Computed values

| Compound | Symmetry | Case | Functional | Remark | Result | measured |
|---|---|---|---|---|---|---|
| Fe1 O3 Pb1 | R3̄, #148 | - | LDA | - | electronic density of states near the Fermi level (within about 0.4 eV) 0.498 states/eV per atom; spin polarisation in the vicinity of the Fermi level -86.68 %; maximum spin magnetic moment on a single atom 1.595 Bohr magnetons | Fe1 O3 Pb1 (charge-ordered orthorhombic perovskite superstructure, Cmcm): ordered moment 3.8 μB (for Fe, 2 K, neutron powder diffraction) |
| (100)-oriented Be1 Te3 Zn2 surface | Imm2, #44 | film thickness 6.3 Å | GGA-PBEsol | - | calculated bandgap energy 1.36 eV | - |
| As2 P1 Te3 | Cm, #8 | - | rVV10 | - | ΔE_f 0.09 eV atom⁻¹ | - |
| RuNbO4 | I41md | (110) surface, 4.8 Å film | r²SCAN | - | conduction band minimum below the vacuum level 6.22 eV | - |
| Fe5 Si1 | P3̄m1, #164 | - | LDA | - | magnetic moment per atom 1.52 μB/atom | - |
| As2 La1 Zn2 | - | (101̄1)-oriented film, slab thickness of about 10 Å, indexed in the ordered cell, Zn atoms nearest the surface replaced with Li | WC | - | electron work function 2.67 eV | - |
| Al1 Pd14 V1 | P4/mmm, #123 | neutral vanadium-on-Pd antisite (site 4 of 5), supercell size: 32 atoms | MS-PBEl | - | electronic density of states near the Fermi level (within about 0.4 eV) 0.977 states/eV per atom; spin polarisation in the vicinity of the Fermi level 15.57 %; net magnetic moment of the simulation cell (spin only) 3.845 Bohr magnetons; maximum spin magnetic moment on a single atom 1.516 Bohr magnetons | - |
| N1 O1 P1 | Cc, #9 | As substitutional on N, dopant: As, 6.25% | r²SCAN | doubtful: the cell isn't fully relaxed | calculated widest gap in the density of states around E_F 3.915 eV; calculated gap between the highest occupied and lowest unoccupied levels 3.915 eV | - |
| Au1 Mg5 Zn2 | I4/mcm, #140 | - | r²SCAN+SOC | doubtful: it includes the strain energy of another functional's geometry | ΔE_f -0.23 eV atom⁻¹ | - |
| (110)-oriented Bi1 Fr3 surface | Fm3̄m, #225 | film thickness 6.6 Å | BEEF-vdW | - | calculated bandgap energy 0.00 eV | - |
| Ba1 Ge1 Mg1 | P2₁3, #198 | neutral Mg self-interstitial, 24-atom cell, chemical potentials of the pure elements | GGA-PBEsol | - | ΔE_f 1.81 eV | - |
| Hf1 N2 Nb1 | Pbcm, #57 | neutral Nb-on-Hf antisite, supercell size: 32 atoms | BEEF-vdW | - | electronic density of states near the Fermi level (within about 0.4 eV) 0.320 states/eV per atom | - |
| CsCl-type CoSi | Pm3̄m, #221 | Nb substitutional on Co, dopant: Nb, 12.5% | r²SCAN-L | - | electronic density of states near the Fermi level (within about 0.4 eV) 0.564 states/eV per atom; spin polarisation in the vicinity of the Fermi level -21.85 % | - |
| Ba1 Ge3 Mg4 | P4/mmm, #123 | neutral Mg-on-Ge antisite (8-fold site), supercell size: 32 atoms | LDA | - | electronic density of states near the Fermi level (within about 0.4 eV) 0.232 states/eV per atom | - |
| (100)-oriented Ag1 O2 Pd1 surface | C2/m, #12 | film thickness 5.7 Å | r²SCAN | - | average nearest-neighbor distance 2.112 Å; height difference between the highest and lowest nuclei in the film 4.302 Å; shortest nearest-neighbor distance 2.012 Å | - |
| (112̄0)-oriented Au1 Bi1 Sr1 surface | P6̄m2, #187 | film thickness 11.9 Å | HSE | - | calculated bandgap energy 0.00 eV | - |
| ZrIBr2 | Amm2 | neutral Br vacancy (site 3 of 3), 32-atom cell, from the pure elements | PET-MAD-S 1.6 (machine-learned potential) | doubtful: it includes the strain energy of another functional's geometry | ΔE_f 3.61 eV | - |
| O6 Sr1 Ta2 | C2/m, #12 | - | HSE | - | calculated bandgap energy 5.32 eV | O6 Sr1 Ta2 (Pnma): band gap 4.4 eV (powder, diffuse-reflection absorption spectroscopy) |
| (0001)-oriented Mg6 Pd1 Rh2 surface | P3̄m1, #164 | film thickness 16.9 Å | r²SCAN+rVV10 | - | electronic density of states near the Fermi level (within about 0.2 eV) 0.300 states/eV per atom | - |
| ScPdP | P31m | Au substituting for Pd, 1 in 9 | rMS-RPBEl | doubtful: the average over energy may be far from the value at the Fermi level itself, and can even change the other way | electronic density of states near the Fermi level (within about 0.4 eV) 0.206 states/eV per atom | - |
| Ru1 Sb3 Zr5 | P6₃/mcm, #193 | neutral Ru-on-Zr antisite (7-fold site), supercell size: 36 atoms | r²SCAN | - | electronic density of states near the Fermi level (within about 0.4 eV) 0.614 states/eV per atom | - |
| (100)-oriented Ag2 Al2 Ba1 surface | P4/nmm, #129 | film thickness 4.6 Å | HSE | - | calculated bandgap energy 0.00 eV | - |
| Al2 Sn1 Te1 | I4̄2d, #122 | - | BEEF-vdW | - | Debye characteristic temperature from elastic data 250.6 K | - |
| (110)-oriented Hf3 N4 Zr2 surface | C2/m, #12 | film thickness 9.0 Å | GGA-PBEsol | - | electronic density of states near the Fermi level (within about 0.2 eV) 0.529 states/eV per atom | - |